Calculated properties

Crystal & Space group & Case & experiment & Functional & Remark & Result \\
\hline
Au2PbBaAs2 & P-3m1 & (11-20)-plane biaxial strain: -0.8% & - & PBEsol & - & V/N 24.3 Å3/atom \\
AlIrO4 & I4_1md & +2% uniaxial strain parallel to [110] & - & optB88-vdW & - & electronic DOS in a window of about ±0.4 eV centered on the Fermi energy 0.332 states/eV per atom \\
Ge5SSe3Te & R3m & R3m-type order, 14% pairs of dissimilar atoms & - & r2SCAN & - & density 5.276 g cm⁻³; mean nearest-neighbor separation 2.641 angstrom; a-axis lattice constant 3.947 angstrom; cell parameter along the c axis 106.3 angstrom \\
La4Al3Ga & C2/m & - & - & OFR2 & doubtful: it includes the strain energy of another functional's geometry & formation energy -0.49 eV/atom \\
tin(IV) sulfide & R-3m & - & SnS2 (P-3m1): smallest direct gap = 2.88 eV (optical measurement) & HSE06+D3(BJ) & - & calculated minimum vertical band gap 2.200 eV \\
beta-ZnNi & Pm-3m & - & - & HISS & - & electronic DOS in a window of about ±0.2 eV centered on the Fermi energy 0.425 states/eV per atom; average v_F 6.537 10⁵ m/s \\
Ni7Ge & P-6m2 & (0001)-plane biaxial strain: +3.6% & - & PBEsol & - & V/N 11.1 Å3/atom \\
InAlAg2S2Te2 & C2 & - & - & r2SCAN & - & m_e* 0.16 m_0 \\
Pb3Sn2Si3 & Amm2 & (001)-plane biaxial strain: +1.5% & - & HSE06 & doubtful: the k-mesh, or the interpolation on it, may be too coarse & electronic DOS in a window of about ±0.2 eV centered on the Fermi energy 0.082 states/eV per atom \\
C6H8B2O4 & P-1 & (010)-plane biaxial strain: +2.4% & - & LDA & doubtful & directional harmonic mean hole mass ⟨1/m_h*⟩⁻¹ 1.774 m_0 \\
Bi2BaS4 & Cmcm & - & - & r2SCAN & doubtful & imaginary part of the refractive index at 589 nm 0.317 \\
Ga2SnGeO7 & Cm & - & - & HSE06 & - & density 5.485 g cm⁻³; mean nearest-neighbor separation 1.814 angstrom; a-axis lattice constant 6.665 angstrom; b 7.940 angstrom; cell parameter along the c axis 5.369 angstrom; β (conventional cell) 109.3 ° \\